Ca3Zn2O5 [R-3m]; DFT-PBE; ρ 4.451 g/cm3; mean nearest-neighbor separation 2.289 angstrom; a 3.301 angstrom; unit cell dimension c 39.27 angstrom; mean Ca-site bond distance (CN = 6) 2.361 angstrom
SbIn2Bi3 [P-6m2], ε_biax = +1.5% in the (10-10) plane; DFT-PBE; volume per atom 32.6 Å3/atom
SrTi2HfO6 [R32]; DFT-r2SCAN; magnetization M 0.19 μB/atom
Cs2Tl2BrCl5 [I4mm]; DFT-PBEsol; hole eff. mass (directional harmonic avg.) 0.544 mₑ
Ga3ScO6 [R3], R3 order with 39% unlike pairs; DFT-PBEsol; E_f -2.35 eV atom⁻¹
WMoS4, 2D sheet; revTPSS; CBM depth below vacuum 4.02 eV
Ni5AuZn6 [Pmmm], ε_biax = +2% in the (100) plane; DFT (LDA); volume per atom 11.7 Å3/atom
CuNiO4, 2D sheet; DFT-PBEsol; density of electronic states g(E) within roughly 0.2 eV on either side of the Fermi level 0.542 states/eV per atom; spin polarization around the Fermi energy 47.10 %; highest spin moment of any atom 0.302 μB
Hg2SSe [Cm]; DFT-PBE; volume per atom 28.9 Å3/atom
CuPt-type InAlP2; DFT-PBE; E_f -0.40 eV atom⁻¹
SnSiO4 [Cmmm], on the lattice of TiSiO4; GW (G0W0@LDA); calculated band gap 5.60 eV
Pb2HfZrO6 [P4/mmm], at the lattice parameters of Pb2HfTiO6; DFT-PBE; mean nearest-neighbor separation 2.195 angstrom; mean Zr-site bond distance (CN = 6) 2.037 angstrom
GaAl2N3 [Cm], Cm order with 50% unlike pairs; PET-OMAD-S (machine-learned potential); volume per atom 10.8 Å3/atom
ZrNi3C4 [P63/m]; DFT-PBE; magnetization M 0.00 μB/atom
Li3AlGa2S3Se3 [Cm], on the lattice of In3AlGa2S3Se3; rVV10; calculated smallest direct gap 0.747 eV
CdV2O6 [Fm-3m]; DFT (LDA); volume per atom 11.0 Å3/atom; vs measured: CdV2O6 (C2/m): volume 12.01 Å³/atom (diffraction)